First-principles data

At the HSE06 level, DySH in P-6m2 shows a max. atomic spin moment ms of 4.935 μB.

At the LDA level, C4H12Br4FeP in #216 (biaxially strained by +2% in the (001) plane, cell otherwise fixed) shows a max. atomic spin moment ms of 3.575 μB.

According to r2SCAN, InFeGaF6 in #5 (parallel spin alignment) has a max. atomic spin moment ms of 3.465 μB.

At the HSE06 level, HfTaV2O6 in #146 (remark: not the ground state) shows a max. atomic spin moment ms of 2.547 μB.

According to LDA+U, Cs2NpCl6 in #225 has a max. atomic spin moment ms of 3.286 μB.

In experiments on unstrained LiCrO2 (R-3m), the ordered moment is 2.68 μB (for Cr, give or take 0.13). According to PBEsol, layered LiCrO2 (under uniaxial strain of -0.8% in the [0001] direction) (remark: not the ground state) has a max. atomic spin moment ms of 2.805 μB, an energy relative to the unstrained structure of 0.423 meV atom⁻¹ and an axial stress under uniaxial loading (tensile positive) of -1.500 GPa.

According to LAK, cubic BaVO3 (under uniaxial strain of +1.5% in the [111] direction) (remark: doubtful) has a max. atomic spin moment ms of 1.070 μB.

At the WC level, CdMoF6 in #148 (under biaxial strain of -1.6% in the (0001) plane) shows a max. atomic spin moment ms of 1.545 μB, an energy relative to the unstrained structure of 0.663 meV atom⁻¹ and a mean in-plane stress (negative in compression) of -0.499 GPa.